First-principles data

At the PBE+D3(BJ) level, Al2SeS (P-6m2, No. 187) shows a volume of 23 Å³/atom.
According to SevenNet-l3i5 (machine-learned potential), Sr2ZrSnO6 (P4/mcc, No. 124) has a volume of 14 Å³/atom.
According to PBEsol, CdSnP2 (P3m1, No. 156) (+0.5% uniaxial deformation along [11-20]) has a volume of 25 Å³/atom.
According to PBE, Ni3Cu3Sn2 (Amm2, No. 38) ((100) plane strained biaxially by +2.4%) has a volume of 14 Å³/atom.
At the PBE level, Cs2LiYCl6 (Fm-3m, No. 225) (at p = 4 GPa) shows a volume of 26 Å³/atom. In experiments on Cs2LiYCl6 (Fm-3m) at ambient pressure, the volume is 28.82 Å³/atom (diffraction).
At the r2SCAN level, ZrMoN2 (P-6m2, No. 187) ((10-10) plane strained biaxially by -2%) shows a volume of 11 Å³/atom.
According to MACE-MPA-0 (machine-learned potential), HfZrO4 (Pc, No. 7) ((010) plane strained biaxially by +1.5%) has a volume of 12 Å³/atom.
At the PBEsol level, HfWZr2Si4 (Pm) shows a volume of 16 Å³/atom.
According to r2SCAN, purple plague (AuAl2) (Fm-3m) (+1% uniaxial strain along [111]) has a volume of 18 Å³/atom. Experiment gives unstrained AuAl2 (Fm-3m) a volume of 18.00 Å³/atom (diffraction).
According to PBE, NaLiNb2O6 (R3, No. 146) ((10-10) plane strained biaxially by +0.5%) has a volume of 12 Å³/atom.
According to PET-MAD-S 1.6 (machine-learned potential), Rb2AgPO4 (P2_1/m, No. 11) (at p = 3 GPa) has a volume of 16 Å³/atom.
According to PBEsol, GeSi3 (P-4m2, No. 115) has a volume of 21 Å³/atom.